Simulation summary

compound	symmetry	system	theory	remark	cell volume per atom [Å^3/atom]	experimental value
PuS	P6_3/mmc	wurtzite-type initial configuration	r²SCAN	-	27.9	PuS (Fm-3m): volume 21.14 Å³/atom (diffraction)
NpNi2Ge2	I4/mmm	-	GGA-PBEsol	not the ground state	15.6	-
In5P2As3	I-4m2	-	GFN1-xTB (tight binding)	-	27.4	-
AsCl5	P6_3/mmc	-	r²SCAN+D3(BJ)	-	27.6	-
NpPd2Si2	I4/mmm	-	HSE	not the ground state	17.5	-
VAu	P2_1/m	-	GGA-PBEsol	-	15.1	-
Al2InGa5As7Sb	Pm	+1% uniaxial strain along [001]	MACE-MPA-0 (machine-learned potential)	-	25.2	-
LiSnCl3	Pm	-	SOGGA	-	27.1	-
Ga3PAsSb	P3m1	P3m1 ordered phase, 25% dissimilar pairs	GGA-PBEsol	-	23.7	-
NiCo6Ge	P-6m2	-1.5% biaxial strain in the (0001) plane	GGA-PBEsol	-	10.5	-
Ni3Ti-type TiPt3	-	biaxial ε∥ = +1.5%, (10-10) plane	PET-OMAD-S (machine-learned potential)	-	15.1	unstrained TiPt3 (P-3m1): volume 14.61 Å³/atom (diffraction)
H4MnAs3NS6	R3	-	HSE	-	18.8	volume 17.63 Å³/atom (93 K, diffraction)
MAX-phase V2GaC	-	under uniaxial strain of +1% in the [1-100] direction	PET-MAD-S 1.6 (machine-learned potential)	-	11.8	-
Sc4Sb2PSe	P4/mmm	-	HSE	-	22.4	-
SrCuO2	Cmcm	at 5 GPa	PET-MAD-S 1.6 (machine-learned potential)	-	13.5	-
NiPdAuZn3	I4/mmm	-	r²SCAN	-	13.7	-